Within r2SCAN+rVV10, CsBiO2 (P21/c) is found to have a formation energy of -1.47 eV/atom.

Within DFT (r2SCAN), HfAl (Pm-3m) is found to have a formation energy of -0.23 eV/atom. Measurements on HfAl (Cmcm) find a formation enthalpy of -79.79 kJ/mol (direct synthesis calorimetry).

Li₇NdC₂ (P4/mmm, #123) was studied in optB88-vdW, where its formation energy equals -0.02 eV/atom.

Within DFT (r2SCAN), K2PtAs2 (Cmcm) is found to have a formation energy of -0.44 eV/atom.

Within DFT (PBE), LiMn₂F₆ (P4₂/mnm, #136) is found to have a formation energy of -2.53 eV/atom.

Mn2(PO4)(OH)·5H2O (P1) was studied in r2SCAN+U+rVV10, where its formation energy equals -1.43 eV/atom.

Within DFT (r2SCAN), niobium(III) nitride (R3̄m, #166) is found to have a formation energy of -1.19 eV/atom. Measurements on NbN (hexagonal) find a formation enthalpy of -56.8 kcal/mol, or -1.23 eV/atom.

LaRuAsO (P4/nmm, #129) was studied in DFT (r2SCAN), where its formation energy equals -2.10 eV/atom.

Within r2SCAN+rVV10, Rb₂Te₂ (P6̄2m, #189) is found to have a formation energy of -1.00 eV/atom.

TiTa₄SiC₄ (P6₃mc, #186) was studied in DFT (PBE), where its formation energy equals -0.64 eV/atom.

LaTaRu₄Ge₃ (I4mm, #107) was studied in DFT (r2SCAN), where its formation energy equals -0.61 eV/atom.

Within DFT (PBE), Ta₃Rh₄Al (P4/mmm, #123) is found to have a formation energy of -0.64 eV/atom.

Mg2SnS4 (I-4) was studied in DFT (r2SCAN), where its formation energy equals -1.10 eV/atom.

Within DFT (r2SCAN), AgBaYSe₃ (Cmcm, #63) is found to have a formation energy of -1.81 eV/atom.

Within DFT (r2SCAN), ytterbium(II) oxide (Fm3̄m, #225) is found to have a formation energy of -3.18 eV/atom.

Within DFT (r2SCAN), CsRh₃PbTe₂ (R3̄m, #166) is found to have a formation energy of -0.28 eV/atom.

AgCdInI₆ (C2, #5) was studied in DFT (PBE), where its formation energy equals -0.48 eV/atom.

Within DFT (r2SCAN), PmAuSb (P63/mmc) is found to have a formation energy of -1.05 eV/atom.

Ba₃Lu₂Hf₃O₁₂ (R3, #146) was studied in hybrid DFT (HSE06), where its formation energy equals -3.44 eV/atom.

iron diantimonide (Pnnm, #58) was studied in r2SCAN+rVV10, where its formation energy equals 0.06 eV/atom. In experiments on it, the formation enthalpy is -15.1 kJ/mol (298 K).

Bi₂CoFeO₆ (I4mm, #107) was studied in r2SCAN+U, where its formation energy equals -1.39 eV/atom.

Within DFT (r2SCAN), CaCrF₄ (P4/mcc, #124) is found to have a formation energy of -3.37 eV/atom.

Within DFT (PBE), Cs4PtGe4 (I-4) is found to have a formation energy of -0.27 eV/atom.

HoGa2 (P6/mmm) was studied in DFT (r2SCAN), where its formation energy equals -0.75 eV/atom.